[optPBE-vdW] TlMnCl3 (thallium manganese chloride) (Pnma): maximum atom-resolved spin moment = 4.445 μB; vs experiment: TlMnCl3 (phase not stated): ordered moment 4.7 μB (for Mn, 77 K)
[DD-RSH-CAM] CsCdCl2Br (P4/mmm), neutral cesium-site vacancy, 40-atom simulation cell: maximum atom-resolved spin moment = 0.055 μB
[PBEsol+U] NiWO4 (P21/c), (001) surface, 7.5 Å film: maximum atom-resolved spin moment = 1.730 μB
[r²SCAN+D3(BJ)] BaH5O3Br (P4/nmm), nitrogen incorporated on the oxygen sublattice (1-fold site), 1/12 substitution (remark: doubtful: the result may have an error that comes from the set-up or the analysis): maximum atom-resolved spin moment = 0.297 μB
[DFT (r2SCAN)] LuVO3 (Pnma), (001) surface, 5.1 Å film: maximum atom-resolved spin moment = 1.511 μB
[DFT (r2SCAN)] pyrochlore neodymium stannate: maximum atom-resolved spin moment = 2.891 μB; vs experiment: ordered moment 1.708 μB (pyrochlore, powder, for Nd, 0.06 K, quoted from earlier experiment)
[DFT (r2SCAN)] indium gallium aluminum phosphide InGa4Al2P7 (R3m), neutral phosphorus-site vacancy (site 1 of 7), 42-atom simulation cell: maximum atom-resolved spin moment = 0.099 μB
[hybrid DFT (HSE06)] Hf2WTiO8 (Pm), Cl substituting for O (site 6 of 8), 1 in 16: maximum atom-resolved spin moment = 1.536 μB